Computed values

compound & symmetry & case & functional & result & observed \\
\hline
Fe2SeS3 & P21 & - & r2SCAN meta-GGA & theoretical least direct gap 0.81 eV & - \\
KMnS₂ & I4̄2d & - & r2SCAN meta-GGA & theoretical band gap 0.23 eV & - \\
Li3Rh4Ga & Im-3m & - & r2SCAN meta-GGA & volume 12.5 Å³ per atom & - \\
NaYO₂ (sodium yttrium oxide) & I4₁/amd & - & r2SCAN meta-GGA & formation energy -3.05 eV per atom & - \\
CsNiCl3-type cesium cadmium tribromide & - & - & an optimally tuned hybrid (PBE-based) & tuned share of exact exchange at short range 43.0 %; spread of the Wannier function that it's tuned on 1.99 Å² & - \\
Cs₂Zr₂O₅ & P6̄m2 & - & r2SCAN meta-GGA & net magnetic moment 0.00 μB per atom & - \\
AgAs₂O₆ & C2/m & - & r2SCAN meta-GGA & largest atomic moment 0.46 μB; magnetisation 0.00 T; lead of parallel spins over the best other order -52 meV per magnetic atom & - \\
BaBeAs₂ & P2₁/m & - & DFT (PBE) & density 5.28 g/cm³; energy above competing phases -5 meV/atom; cohesive energy 3.56 eV/atom; states at Fermi level 0.01 per eV per atom & - \\
CuPdPtS3 & Imm2 & compare: mixture & DFT (PBEsol) & volume in PBEsol 17.83 Å³ per atom; formation energy in PBEsol -0.354 eV per atom & - \\
In2SnBr6 & R3 & - & DD-RSH-CAM with spin-orbit coupling & theoretical band gap 3.47 eV & - \\
Be₂MnF₆ & C2 & - & DFT (PBE) & formation energy -2.91 eV per atom & - \\
Hf₂ZrNi₉ & R3̄m & - & r2SCAN meta-GGA & density 10.68 g/cm³; cohesive energy 5.50 eV/atom; states at Fermi level 0.249 per eV per atom & - \\
K2S2O7 & Cm & - & DFT (PBE) & volume 18.7 Å³ per atom & K2S2O7 (C2/c): volume = 14.95 Å³/atom (diffraction) \\
Cs₄PbMnSe₄ & I222 & - & DFT (PBE) & density 4.45 g/cm³; cohesive energy 2.94 eV/atom & - \\
LaInBr₄ & P2/c & - & HSE06 hybrid DFT & theoretical band gap 3.22 eV & - \\
rock-salt BaSe & Fm-3m & - & DFT (PBE) & volume 36.9 Å³ per atom & volume = 35.94 Å³/atom (diffraction) \\
MoSeBr & F4̄3m & - & HSE06+D3 & volume 20.7 Å³ per atom & - \\
Ac2MnVO6 & C2/m & - & r2SCAN+U & net magnetic moment 0.00 μB per atom & - \\
Cs4NiO5 & P-1 & - & r2SCAN+U & volume 24.5 Å³ per atom & - \\
RaPdF₄ & Cmc2₁ & - & HSE06 hybrid DFT & theoretical least direct gap 3.73 eV & - \\
NaAlS₂ & I4̄2d & - & r2SCANh & theoretical least direct gap 4.97 eV; density 2.11 g/cm³ & - \\
Ni2VGa & Fm-3m & - & r2SCAN meta-GGA & volume 11.8 Å³ per atom & volume = 12.23 Å³/atom (diffraction) \\
NaLaHf₂O₆ & R3 & - & DD-r2SCANH with spin-orbit coupling & theoretical band gap 6.68 eV & - \\
MgBe₂As₂ & P3̄m1 & - & r2SCAN meta-GGA & shear modulus 52.5 GPa; Young's modulus 130 GPa & - \\